Computed values

## tetragonal TaCrC2 (P4/mmm), (110) surface, 8.6 Å slab
v2-sregTM results
vacuum work function: 4.05 eV

## hexagonal AlPtZr (P-62c)
HSE06 results
density of electronic states g(E) within roughly 0.4 eV on either side of the Fermi level: 0.296 states/eV per atom

## trigonal TiCdInCl6 (P312), (11-20) surface, 13.2 Å slab
r²SCAN results
IP: 5.45 eV

## trigonal RuZr6Te2 (P31m), point defect Br_Te, 1 of 6 replaced
HSEsol results
density of electronic states g(E) within roughly 0.4 eV on either side of the Fermi level: 0.545 states/eV per atom

## orthorhombic Ti5As2S (Pbam)
r²SCAN results
density of electronic states g(E) within roughly 0.4 eV on either side of the Fermi level: 0.686 states/eV per atom

## cubic ordered Sr3Al0.5Ga0.5O (Fm-3m)
BLYP results
density of electronic states g(E) within roughly 0.4 eV on either side of the Fermi level: 0.712 states/eV per atom
GH: 18.52 GPa
VRH-averaged elastic modulus E: 47.59 GPa
νH: 0.285
longitudinal sound speed in the polycrystalline material: 4.035 km/s
isotropic aggregate VS: 2.212 km/s

## monoclinic Ni2Pt4Fe3 (C2/m), (100) surface, 7.8 Å slab
AM05 results
density of electronic states g(E) within roughly 0.2 eV on either side of the Fermi level: 1.107 states/eV per atom
maximum local spin moment: 3.149 μB

## monoclinic Ni3Y (C2/m), point defect Lu_Y (16-fold site), 1 of 9 replaced
r²SCAN results
energy of substitution: -0.27 eV

## MnPdP (P4/nmm), (100) surface, 3.6 Å film
PBEsol+SOC results
remark: doubtful: it includes the strain energy of another functional's geometry
surface energy per unit area: 1.73 J/m²

## tetragonal HfGe2BiO8 (I-4m2), (100) surface, 6.8 Å slab
mBEEF results
density of electronic states g(E) within roughly 0.2 eV on either side of the Fermi level: 0.195 states/eV per atom

## orthorhombic GaCaSrSi (Amm2), point defect La_Ca, 1 of 7 replaced
PBEsol results
remark: doubtful: it relaxed to a cell whose proportions differ from the given one's by over 8%
energy of substitution: -0.16 eV

## rhombohedral Al7P2As3Sb2 (R3m), point defect Al_i[0], simulation box of 56 atoms
HSE06 results
remark: doubtful
total spin moment ms of the cell: 0.239 μB
maximum local spin moment: 0.003 μB

## rhombohedral In2Zn3Se6 (R3)
HSE06 results
computed width of the largest electronic gap close to EF: 1.880 eV
computed HOMO-LUMO energy gap ΔEHL: 1.880 eV

## rhombohedral cadmium cyanamide (CdCN2) (R-3m), (11-20) surface, 12.3 Å slab
LDA results
electron affinity (EA): 3.19 eV

## epsilon-cobalt monosilicide, point defect Ag_Si, dopant: Ag, 6.25%
r²SCAN results
remark: doubtful: the moment doesn't fit the electron count, so bands are partly filled on this k-mesh
total spin moment ms of the cell: 4.555 μB
maximum local spin moment: 0.614 μB

## rhombohedral Pt3RhSc3 (R-3), point defect Fe_Rh (14-fold site), 1 of 4 replaced
PBEsol results
energy of substitution: 1.28 eV

## arsenopyrite-type rhodium diantimonide, (001) surface, 12.0 Å slab
r²SCAN results
surface energy per unit area: 0.94 J/m²

## Y4CTe2 (C2/m)
r²SCAN results
formation energy: -1.10 eV atom⁻¹

## trigonal W3TaS5Se3 (P3m1), point defect V_W[0] (site 1 of 3), simulation box of 36 atoms
r2SCAN+rVV10+SOC results
density of electronic states g(E) within roughly 0.4 eV on either side of the Fermi level: 0.318 states/eV per atom

## CrMo3C2N2 (P3m1), (11-20) surface, 4.2 Å film
PBEsol results
computed band gap: 0.00 eV

## cubic cuprous nitride, point defect Cr_Cu, 1 of 24 replaced
SOGGA results
remark: doubtful: the moment doesn't fit the electron count, so bands are partly filled on this k-mesh
total spin moment ms of the cell: 3.758 μB
maximum local spin moment: 3.094 μB

## rhombohedral InSbTe2 (R3m)
PET-OMat-S (machine-learned potential) results
formation energy: -0.17 eV atom⁻¹

## tetragonal Zn4Cu5Ag (P4/mmm)
PET-OMAD-S (machine-learned potential) results
formation energy: -0.07 eV atom⁻¹

## AlB2-type ytterbium diboride, point defect V_Yb[0], simulation box of 54 atoms
HSE06 results
density of electronic states g(E) within roughly 0.4 eV on either side of the Fermi level: 0.249 states/eV per atom

## tetragonal MnMgP (P4/nmm), (100) surface, 7.4 Å slab
PBEsol results
vacuum work function: 4.04 eV

## tetragonal nickel germanide (NiGe) (P4/nmm)
PET-OMat-S (machine-learned potential) results
average volume per atom: 13.3 Å3/atom
observed: NiGe (Pnma): volume 13.40 Å³/atom (diffraction)

## NbWMoSe6 (Cm), sheet, 1 layer
r2SCAN+D3(BJ)-ATM results
density of electronic states g(E) within roughly 0.2 eV on either side of the Fermi level: 0.473 states/eV per atom

## KCu2BiCl6 (P-1), neutral Ar interstitial, 30-atom cell
DSH results
computed width of the largest electronic gap close to EF: 5.082 eV
computed HOMO-LUMO energy gap ΔEHL: 5.082 eV

## rhombohedral HfSrSb2 (R-3m), (11-20) surface, 6.3 Å slab
r²SCAN results
avg. NN distance rNN: 2.956 angstrom
z_max − z_min of the slab's atomic positions: 4.931 angstrom
shortest interatomic distance: 2.836 angstrom

## trigonal TiZr5N6 (P-3m1), point defect Ti_Zr[0] (site 1 of 3), simulation box of 36 atoms
HSEsol results
density of electronic states g(E) within roughly 0.4 eV on either side of the Fermi level: 0.296 states/eV per atom

## GaZnAg, (11-20)-oriented slab, thickness ~9 Å, Li replacing the outermost Ag atoms
PBEsol results
vacuum work function: 3.73 eV

## tetragonal Al2Ca4N (I41/amd), (110) surface, 5.1 Å slab
LDA results
remark: doubtful: it includes the strain energy of another functional's geometry
surface energy per unit area: 0.99 J/m²